Computed values

(110) Al2Ag2Te3Se surface in C2, monoclinic by r²SCAN+rVV10 => electron affinity χ from a semilocal functional 3.86 eV, semilocal ionisation potential IP = E_vac − EV 5.49 eV
(041) InRu5U2 surface in Pbam, orthorhombic by r2SCAN => surface formation energy 1.52 J m⁻²
NbCu2NaS4 in Ama2, orthorhombic by r2SCAN => enthalpy of formation -0.89 eV/atom
alpha-strontium metasilicate in C2/c, monoclinic, H_i defect by r²SCAN, against HSE06's band edges => EC − ED 2.16 eV, energy separation between the deepest defect level and the nearest band edge 2.16 eV, EA − EV 4.26 eV, E_f(H_i⁺) at the VBM referenced to H2(g) -2.09 eV
(010) Ta12ScGd3O36 surface in Cm, monoclinic by r2SCAN (remark: may be polar) => surface formation energy 1.75 J m⁻²
Bi5MgLa3 in P63/mcm, hexagonal by r²SCAN+rVV10 => average volume per atom 30.2 Å³/atom
α-strontium metatantalate by r²SCANh => net spin moment 0.00 μB per atom
La2W3O12 (lanthanum(III) tungstate) in Pbcn, orthorhombic by r2SCAN => incompressibility 33 GPa [experiment: La2W3O12 (C2/c): bulk modulus 63.4 GPa (powder, diamond-anvil-cell XRD to 6 GPa)]
Ca4(CN2)N2 in Pnma by r2SCAN => modulus of rigidity 32 GPa, modulus of elasticity 84 GPa
TiSc2O5 in Cmc21, orthorhombic, vanadium dopant on a scandium site by the study of a defect (r²SCAN, against HSE06's band edges) => defect formation energy at mid-gap under the most favorable growth conditions -0.70 eV
Mn2Fe3Al4 in R-3, no spin by r2SCAN => average volume per atom 11.5 Å³/atom
LiAl2Te3I in Cm, (101) surface by r²SCAN+rVV10 (remark: may be polar) => surface formation energy 0.36 J m⁻²
Zr3Pb4TeO13 in R3m, rhombohedral by HSE06 => calculated smallest direct gap 3.37 eV
Sn3Zr5 in P63/mcm, hexagonal by r2SCAN => minimum anti-site pair energy 3.71 eV
CsLaZnS3 in Cmcm by r²SCAN+rVV10 => hole polaron level above the VBM 0.64 eV, EST(h⁺) 0.19 eV
CaSnSe2 in R-3m, (10-17) surface by r2SCAN => surface formation energy 0.27 J m⁻²
AuSi in Cmcm, (100) surface by r2SCAN => work function Φ 4.61 eV
Al3YN4 in Cm, monoclinic by DD-RSH-CAM with spin-orbit coupling => calculated DD-RSH-CAM minimum direct gap minus fundamental gap 0.57 eV
Nb3TiC4 in Cmmm, orthorhombic by r2SCAN => enthalpy of formation -0.74 eV/atom
Hg3Zr5 in P4/mmm, tetragonal by r2SCAN (remark: the magnetic order is undecided) => maximum on-site magnetic moment 0.19 μ_B, magnetization 0.02 T, absolute value of the spin polarization at EF 1 %, energy of the lowest non-ferromagnetic order relative to the ferromagnetic state 1 meV per magnetic atom
LiZrGa2 in P4/mmm, (111) surface by r2SCAN => surface formation energy 1.51 J m⁻²
KGe3As3 in Pnma, orthorhombic by r2SCAN => average volume per atom 26.9 Å³/atom
(100) InNi4Sc surface in F-43m, cubic by the study of adsorption in HSE06 (starting from r²SCAN's structures) => adsorption energy E_ads of H at the HSE06 level -0.728 eV, energy of adsorption of CO from the Heyd–Scuseria–Ernzerhof (HSE06) functional -1.90 eV, HSE06 adsorption energy of H relative to that of CO 1.17 eV
(20-1) Ti4C3 surface in C2/m, monoclinic by PBEsol => surface formation energy 2.09 J m⁻²
(112) Cu2AgSbSe4 surface in I-4, tetragonal by r²SCAN+rVV10 => surface formation energy 0.43 J m⁻²
TlI-type tin monosulfide, neutral V_S defect by HSE06+D3 => net magnetic moment of the vacancy supercell relative to the pristine supercell 0.00 μ_B
(0001) InPt2Se3 surface in P-3m1, trigonal by r2SCAN => E_vac − E_VBM 4.80 eV
Cu2MgSiTe2S2 in C2 by HSE06 => calculated smallest direct gap 2.21 eV, calculated electronic band gap Eg with SOC included 2.11 eV
(001) AuCd-type PtMo surface by r2SCAN => work function Φ 5.15 eV
SnAgK in I4/mmm, tetragonal by r²SCAN+rVV10 => incompressibility 27 GPa
(221) Ta3Si2N surface in P4132, cubic by r2SCAN => r²SCAN adsorption energy E_ads of molecularly adsorbed H2O -1.20 eV
beta-gallium telluride by HSE06+D3 => calculated smallest direct gap 1.46 eV, calculated electronic band gap Eg with SOC included 0.47 eV, ρ_calc 5.69 g/cm3, ΔE vs. competing phases 7 meV per atom [experiment: GaTe (P63/mmc): smallest direct gap 1.45 eV (film, optical transmission); GaTe (monoclinic, C2/m): density 5.44 g/cm³]